Computed values

Calculations on O$_6$RuSnSr$_2$ (P4/mmm) with SCAN (remark: not the ground state) yield a magnetic moment of 0.20 Bohr magnetons per atom.
With r2SCAN+D3(BJ)-ATM, we obtain for Sb$_3$Th$_5$ (P6$_3$/mcm) (at 8 GPa) a volume of 28.0 Å³ per atom.
Calculations on vanadium(II) selenide (Cmcm) with RPBE yield a highest spin moment of any atom of 2.217 Bohr magnetons.
With PET-OMat-S (machine-learned potential), we obtain for Al$_3$Cu (P4/mmm) a bulk modulus B of 91 GPa.
With DFT (PBEsol), we obtain for AlSbV$_6$ (Pm-3) (on the lattice of V6AlAs) a magnetic moment of 0.00 Bohr magnetons per atom.
Calculations on Ca3CdO4 (Cmmm) with DFT (PBEsol) yield a length of lattice vector a of 6.689 Å, a unit-cell parameter b of 9.510 Å, a unit-cell parameter c of 3.375 Å, a crystallographic density D$_x$ of 4.589 g/cm3, a mean NN distance of 2.362 Å and a min. Ca–1NN distance of 2.344 Å.
Calculations on galena (lead monosulfide) (Fm-3m) with PET-OMAD-S (machine-learned potential) yield a volume of 25.7 Å³ per atom. As measured, it has a volume of 25.98 Å³/atom (200 K, diffraction).
Calculations on ordered W$_{0.5}$Mo$_{0.5}$S$_2$ (P-6m2) (+1.5% biaxial strain in the (0001) plane) with PBE+D3(BJ) yield a volume of 17.8 Å³ per atom.
With DFT (PBE), we obtain for wurtzite magnesium selenide a ΔE$_f$ of -1.26 eV atom⁻¹. When MgSe (phase not stated) is measured, the formation enthalpy is -272.9 kJ/mol.
With DFT (PBEsol), we obtain for Co$_6$TaW (P4/mmm) a N(E) within ~0.2 eV of E$_F$ of 0.928 states/eV per atom, a G$_{VRH}$ of 162.0 GPa, a Hill Young's modulus E$_H$ of 409.9 GPa, a C$_{11}$ of 449.6 GPa, a C$_{12}$ of 211.4 GPa and a C$_{13}$ of 211.7 GPa.
With PBE+rVV10L, we obtain for PtS$_4$Ti (P2/m) (at 4.5 GPa) a volume of 17.4 Å³ per atom.
With DFT (PBE), we obtain for NaNi3GeSi (Imm2) a length of lattice vector a of 6.707 Å, a unit-cell parameter b of 9.333 Å and a unit-cell parameter c of 5.495 Å.
With PW91, we obtain for InGaPSb (R3m) a N(E) within ~0.2 eV of E$_F$ of 0.149 states/eV per atom.
Calculations on BiFeMn (P-62m) with DFT-LDA yield a N(E) within ~0.2 eV of E$_F$ of 0.991 states/eV per atom, a spin polarization around the Fermi energy of -38.37 % and a highest spin moment of any atom of 3.433 Bohr magnetons.
Calculations on ordered MgS$_{0.5}$Se$_{0.5}$ (P3m1) (at 1 GPa) with DFT (PBEsol) yield a volume of 24.3 Å³ per atom.
Calculations on alpha-quartz germanium(IV) oxide (P3$_2$21) (+0.75% biaxial strain in the (11-20) plane) with rigid-ion Morse (force field) yield a strain energy of 0.196 meV/atom and an average in-plane stress (σ$_{xx}$ + σ$_{yy}$)/2 (tensile > 0) of 0.271 GPa.